triclinic MnSn3 (P-1) / r2SCAN / K0 45 GPa
Cu2ZnSiSe4 (Pmn21) / r²SCAN+rVV10 / magnetic moment 0.0 μ_B/atom
layered perovskite Sr2RuO4 / r2SCAN / mean atomic volume 14 A^3/atom; vs lab value: volume = 13.56 Å³/atom (diffraction)
tetragonal CuHg2AlTe4 (I-4) / r2SCAN / mean atomic volume 31 A^3/atom